{"compound": "Fe3N2", "space_group": "I4/mmm", "system": "+1.5% uniaxial strain along [100], other dimensions held", "method": "PBEsol", "remark": "not the ground state", "electronic density of states near the Fermi level (within about 0.4 eV) [states/eV per atom]": 1.107, "maximum zone-centre phonon frequency ω_max of the modelled cell [cm^-1]": 667.7, "largest atomic spin magnetic moment [μ_B]": 2.149, "strain energy per atom [meV/atom]": 1.866, "applied uniaxial stress (σ > 0 for tension) [GPa]": 4.533}
{"compound": "TiIn", "space_group": "No. 51", "method": "r2SCAN", "electronic density of states near the Fermi level (within about 0.4 eV) [states/eV per atom]": 0.985, "intraband plasma frequency ω_p (isotropic average) [eV]": 3.538, "orientation-averaged ρλ product [10⁻¹⁶ Ω m²]": 13.13}
{"compound": "ScNi₂Si₂", "space_group": "No. 139", "system": "on the lattice of EuNi2Si2", "method": "r2SCAN", "electronic density of states near the Fermi level (within about 0.4 eV) [states/eV per atom]": 0.674, "maximum zone-centre phonon frequency ω_max of the modelled cell [cm^-1]": 363.9}
{"compound": "LaYRu2Co2B4", "space_group": "C222", "method": "PBEsol", "electronic density of states near the Fermi level (within about 0.4 eV) [states/eV per atom]": 0.442, "G_VRH [GPa]": 77.05, "Hill-averaged Young's modulus [GPa]": 193.6, "maximum zone-centre phonon frequency ω_max of the modelled cell [cm^-1]": 722.5, "alloy formation enthalpy from the I-4m2 parent compounds LaRuCoB₂ and YRuCoB₂ [meV/atom]": 13.76, "Poisson's ratio (Voigt–Reuss–Hill average)": 0.257}
{"compound": "Hf4ZrS9Te", "space_group": "P3m1", "system": "+1.5% uniaxial strain along [11-20]", "method": "rVV10", "electronic density of states near the Fermi level (within about 0.4 eV) [states/eV per atom]": 0.212, "strain energy per atom [meV/atom]": 1.757, "applied uniaxial stress (σ > 0 for tension) [GPa]": 1.631}
{"compound": "Mn₅NiSn₂N₂", "space_group": "No. 139", "method": "PBEsol", "remark": "doubtful", "electronic density of states near the Fermi level (within about 0.4 eV) [states/eV per atom]": 0.765, "spin polarisation near the Fermi level [%]": 0.93, "G_VRH [GPa]": 91.40, "Hill-averaged Young's modulus [GPa]": 225.1, "maximum zone-centre phonon frequency ω_max of the modelled cell [cm^-1]": 694.3, "largest atomic spin magnetic moment [μ_B]": 1.586}
{"compound": "ZrNb₂ReS₈", "space_group": "No. 156", "system": "+1.6% biaxial strain in the (0001) plane", "method": "rVV10", "remark": "doubtful", "electronic density of states near the Fermi level (within about 0.4 eV) [states/eV per atom]": 0.558}
{"compound": "Al4P3N", "space_group": "Pm-3m", "method": "PBEsol", "electronic density of states near the Fermi level (within about 0.4 eV) [states/eV per atom]": 0.259, "G_VRH [GPa]": 72.57, "Hill-averaged Young's modulus [GPa]": 182.2, "maximum zone-centre phonon frequency ω_max of the modelled cell [cm^-1]": 411.7, "Poisson's ratio (Voigt–Reuss–Hill average)": 0.256, "longitudinal wave velocity of the polycrystalline aggregate [km/s]": 8.403}
{"compound": "Mn₃Pb", "space_group": "No. 99", "method": "LDA", "electronic density of states near the Fermi level (within about 0.4 eV) [states/eV per atom]": 1.011, "largest atomic spin magnetic moment [μ_B]": 2.102}
{"compound": "Mo₃SnS₇Te", "space_group": "No. 156", "method": "r2SCAN+D3(BJ)", "electronic density of states near the Fermi level (within about 0.4 eV) [states/eV per atom]": 0.082}
{"compound": "La₄Zn₄Ge₂InSn", "space_group": "No. 44", "method": "PBEsol", "electronic density of states near the Fermi level (within about 0.4 eV) [states/eV per atom]": 0.737, "maximum zone-centre phonon frequency ω_max of the modelled cell [cm^-1]": 235.2}
{"compound": "MnGa4", "space_group": "Im-3m", "method": "HISS", "electronic density of states near the Fermi level (within about 0.4 eV) [states/eV per atom]": 0.258, "largest atomic spin magnetic moment [μ_B]": 3.357, "expt.": "ordered moment 0.8 μB (for Mn, at 1.5 K, by neutron powder diffraction, on a polycrystal)"}
{"compound": "orthorhombic Cu2GeSe3", "space_group": "Imm2", "method": "LDA", "electronic density of states near the Fermi level (within about 0.4 eV) [states/eV per atom]": 0.206}
{"compound": "Ag3Y6Al2In", "space_group": "Immm", "system": "on the lattice of Mg3Y6Al2In", "method": "HSE06", "electronic density of states near the Fermi level (within about 0.4 eV) [states/eV per atom]": 0.493}
{"compound": "Pr₂Ti₂O₅S₂", "space_group": "No. 139", "method": "PBEsol+SOC", "electronic density of states near the Fermi level (within about 0.4 eV) [states/eV per atom]": 1.169, "largest atomic spin magnetic moment [μ_B]": 1.763, "magnitude of the largest atomic orbital magnetic moment [μ_B]": 1.660}
{"compound": "La₂Ni₂ON₃", "space_group": "No. 69", "method": "r2SCAN", "electronic density of states near the Fermi level (within about 0.4 eV) [states/eV per atom]": 0.679, "maximum zone-centre phonon frequency ω_max of the modelled cell [cm^-1]": 672.3}